{"compound": "L12 NbRh3", "method": "r2SCAN", "single-crystal elastic constant C44 [GPa]": 192.6}
{"compound": "MgCdZn2O4", "space_group": "P3m1", "method": "MACE-MPA-0 (machine-learned potential)", "single-crystal elastic constant C44 [GPa]": 25.13}
{"compound": "SnSiC2", "space_group": "P63mc", "method": "PET-OMat-S (machine-learned potential)", "single-crystal elastic constant C44 [GPa]": 93.30}
{"compound": "rhombohedral HfNbCSi", "space_group": "R3m", "method": "PET-OMat-S (machine-learned potential)", "single-crystal elastic constant C44 [GPa]": 31.37, "Poisson's ratio (Voigt–Reuss–Hill average)": 0.375, "isotropic aggregate V_P [km s⁻¹]": 5.131, "polycrystalline transverse sound velocity [km s⁻¹]": 2.292, "elastic Debye temperature θ_D [K]": 312.2}
{"compound": "CuAu-ordered Ga0.5Al0.5N", "method": "PET-OMAD-S (machine-learned potential)", "single-crystal elastic constant C44 [GPa]": 150.0, "Poisson's ratio (Voigt–Reuss–Hill average)": 0.262, "H_V (empirical estimate) [GPa]": 16.07, "isotropic aggregate V_P [km s⁻¹]": 8.342, "polycrystalline transverse sound velocity [km s⁻¹]": 4.739, "elastic Debye temperature θ_D [K]": 706.8}
{"compound": "trigonal Ag2PdSn", "space_group": "P3m1", "method": "PET-OMat-S (machine-learned potential)", "single-crystal elastic constant C44 [GPa]": 21.08, "Poisson's ratio (Voigt–Reuss–Hill average)": 0.408, "isotropic aggregate V_P [km s⁻¹]": 3.192, "polycrystalline transverse sound velocity [km s⁻¹]": 1.258, "elastic Debye temperature θ_D [K]": 158.5}
{"compound": "rhombohedral ordered Sc0.5In0.5N", "space_group": "R-3m", "method": "PET-OMat-S (machine-learned potential)", "single-crystal elastic constant C44 [GPa]": 74.33}
{"compound": "cubic molybdenum", "space_group": "Im-3m", "method": "MS2", "single-crystal elastic constant C44 [GPa]": 115.3, "Poisson's ratio (Voigt–Reuss–Hill average)": 0.293, "isotropic aggregate V_P [km s⁻¹]": 6.677, "polycrystalline transverse sound velocity [km s⁻¹]": 3.612, "elastic Debye temperature θ_D [K]": 480.7, "lab value": "C44 110 GPa (bcc, single crystal, 298 K), Poisson's ratio 0.293 (fiber), longitudinal speed of sound 6.44 km/s (polycrystal), transverse speed of sound 3.35 km/s (polycrystal, 295 K), Debye temperature 375 K (calorimetric, fit at T near theta/2)"}
{"compound": "trigonal Ru3O", "space_group": "P-31c", "method": "PET-OMAD-S (machine-learned potential)", "single-crystal elastic constant C44 [GPa]": 83.88}
{"compound": "trigonal Sc5InN6", "space_group": "P-3m1", "method": "PET-OMAD-S (machine-learned potential)", "single-crystal elastic constant C44 [GPa]": 115.4, "Poisson's ratio (Voigt–Reuss–Hill average)": 0.222, "isotropic aggregate V_P [km s⁻¹]": 8.524, "polycrystalline transverse sound velocity [km s⁻¹]": 5.094, "elastic Debye temperature θ_D [K]": 746.2}
{"compound": "tetragonal Rb2Hf2O5", "space_group": "P4/mmm", "method": "SevenNet-l3i5 (machine-learned potential)", "single-crystal elastic constant C44 [GPa]": 37.94, "Poisson's ratio (Voigt–Reuss–Hill average)": 0.295, "isotropic aggregate V_P [km s⁻¹]": 4.696, "polycrystalline transverse sound velocity [km s⁻¹]": 2.532, "elastic Debye temperature θ_D [K]": 328.6}
{"compound": "bcc elemental sodium", "method": "vdW-DF", "single-crystal elastic constant C44 [GPa]": 6.55, "Poisson's ratio (Voigt–Reuss–Hill average)": 0.304, "lab value": "C44 4.26 GPa (bcc, single crystal), Poisson's ratio 0.32 (bcc, polycrystal, derived from measured elastic moduli)"}
{"compound": "trigonal MgCo2O3", "space_group": "P3m1", "method": "PET-OMat-S (machine-learned potential)", "single-crystal elastic constant C44 [GPa]": 33.72, "Poisson's ratio (Voigt–Reuss–Hill average)": 0.351, "isotropic aggregate V_P [km s⁻¹]": 6.363, "polycrystalline transverse sound velocity [km s⁻¹]": 3.045, "elastic Debye temperature θ_D [K]": 441.8}
{"compound": "tetragonal barium iron tantalate", "space_group": "P4/mmm", "method": "PET-OMat-S (machine-learned potential)", "single-crystal elastic constant C44 [GPa]": 96.46, "Poisson's ratio (Voigt–Reuss–Hill average)": 0.235, "isotropic aggregate V_P [km s⁻¹]": 6.034, "polycrystalline transverse sound velocity [km s⁻¹]": 3.551, "elastic Debye temperature θ_D [K]": 487.5}
{"compound": "tetragonal Ba3Ge2", "space_group": "P43212", "method": "PET-OMAD-S (machine-learned potential)", "single-crystal elastic constant C44 [GPa]": 20.62, "Poisson's ratio (Voigt–Reuss–Hill average)": 0.273, "isotropic aggregate V_P [km s⁻¹]": 3.032, "polycrystalline transverse sound velocity [km s⁻¹]": 1.695, "elastic Debye temperature θ_D [K]": 175.3}
{"compound": "B2NP", "space_group": "R3m", "method": "PBEsol", "single-crystal elastic constant C44 [GPa]": 177.7}